Computed values

With PET-OMat-S (machine-learned potential), we obtain for the hexagonal NaBeAs(11-20) surface (P63/mmc, no. 194) (3.8 Å thick film) an E_surf of 0.69 J/m2.
Calculations on the cubic MgIr2Si(110) surface (Fm-3m, no. 225) (8.4 Å thick film) with DFT-LDA yield a calculated band gap of 0.00 eV.
With HSE06 hybrid DFT, we obtain for the monoclinic In2Al2N3P(010) surface (Cm, no. 8) (7.0 Å thick film) a valence band maximum below the vacuum level of 6.03 eV.
Calculations on the zinc-blende BP(110) surface (16.0 Å thick film) with DFT (PBEsol) yield a valence band maximum below the vacuum level of 5.48 eV.
With DFT (PBE), we obtain for Li4TaBiNb2O12 (C2) (remark: doubtful: it includes the strain energy of another functional's geometry) a formation enthalpy of -2.20 eV/atom.
With DFT (PBEsol), we obtain for trigonal TaNbWP3 (P3m1, no. 156) a D(E) averaged from about 0.4 eV below to about 0.4 eV above EF of 0.343 states/eV per atom.
Calculations on the orthorhombic CoCuGeSi(010) surface (Pmn21, no. 31) (11.3 Å thick film) with WC yield a D(E) averaged from about 0.2 eV below to about 0.2 eV above EF of 0.615 states/eV per atom.
With DFT (PBE), we obtain for cubic SrSnO3 (Pm-3m, no. 221) (remark: doubtful) an average high-frequency dielectric constant of 4.403 and a long-wavelength refractive index n∞ averaged over polarisation directions of 2.098.
Calculations on the orthorhombic WFeCo2P2(100) surface (Pmn21, no. 31) (3.6 Å thick film) with MACE-MPA-0 (machine-learned potential) yield an E_surf of 2.17 J/m2.
With DFT (PBE), we obtain for the (110) surface of PbBi (P4/mmm) (7.5 Å film) an E_surf of 0.35 J/m2.
As measured, Sb2Se3 (orthorhombic, Pbnm setting, Pnma) has an ionisation energy of 5.13 eV ((100) face, XPS valence band edge and secondary electron cut-off). With rev-vdW-DF2, we obtain for a nanosheet of orthorhombic Sb2Se3 (Pnma, no. 62) (2-layer) a valence band maximum below the vacuum level of 5.15 eV.
With DFT (PBE), we obtain for the v_Na^0 defect in orthorhombic NaCuSe (Cmme, no. 67) (biaxially strained by +0.8% in the (110) plane, cell of 24 atoms) a calculated gap between the highest occupied and lowest unoccupied levels of 0.000 eV.
Calculations on the v_Ge^0 defect in wurtzite SiGe (P63mc, no. 186) (36-site supercell, μ_Ge at the Ge-rich limit) with r²SCAN+rVV10 (remark: doubtful: it includes the strain energy of another functional's geometry) yield a ΔEf of 3.71 eV.
With DFT (PBEsol), we obtain for the v_N^0 defect in WC-type NbN (36-site supercell, μ_N at the N-rich limit) a ΔEf of 4.78 eV.
With r2SCAN meta-GGA, we obtain for the rhombohedral TiTaC2(11-20) surface (R-3m, no. 166) (7.7 Å thick film) (remark: doubtful: it includes the strain energy of another functional's geometry) an E_surf of 3.71 J/m2.
With DFT (PBEsol), we obtain for monoclinic Al3SbP2 (Cc, no. 9) (remark: doubtful: it includes the strain energy of another functional's geometry) a mixing energy relative to AlP and AlSb in the F-43m structure of 34.99 meV per atom.
Calculations on the marcasite-type RuTe2(100) surface (Pnnm, no. 58) (13.4 Å thick film) with PET-OMAD-S (machine-learned potential) yield an E_surf of 1.49 J/m2.
With r2SCAN meta-GGA, we obtain for tetragonal Cu5Ag3 (I4/mmm, no. 139) (remark: doubtful: the cell and its end members may not have kept one structure) an alloy formation energy referenced to the Fm-3m phases of silver and copper of 129.0 meV per atom.
Calculations on a neutral W vacancy (site 1 of 3) in W3MoS4Se4 (Pmm2) (24-atom cell, from the pure elements) with DFT-LDA (remark: doubtful: it includes the strain energy of another functional's geometry) yield a ΔEf of 6.63 eV.
Calculations on the (110) surface of gamma-CuBr (F-43m) (3.9 Å film) with revPBE+U yield a valence band maximum below the vacuum level of 5.02 eV.
With DFT-LDA, we obtain for a nanosheet of tetragonal Fe2SSe (P4mm, no. 99) (thickness 1 layer) (remark: doubtful) a workfunction of 5.03 eV.
With r2SCAN meta-GGA, we obtain for Ti substituting for Mn in MnPtGa (P63/mmc) (25% Ti) (remark: doubtful) a D(E) averaged from about 0.4 eV below to about 0.4 eV above EF of 0.433 states/eV per atom, an electron spin polarization in an energy window around EF of -15.89 %, a total magnetic moment per cell of 10.95 μB and a highest spin magnetic moment among all atomic sites of 3.995 μB.
With rSCAN, we obtain for a (001) surface slab of MoSi2 (thickness t ≈ 8 Å) a calculated band gap of 0.00 eV.
Calculations on RbKHgO2 (Cmcm) with DFT (PBE) (remark: doubtful: it includes the strain energy of another functional's geometry) yield a formation enthalpy of -1.03 eV/atom.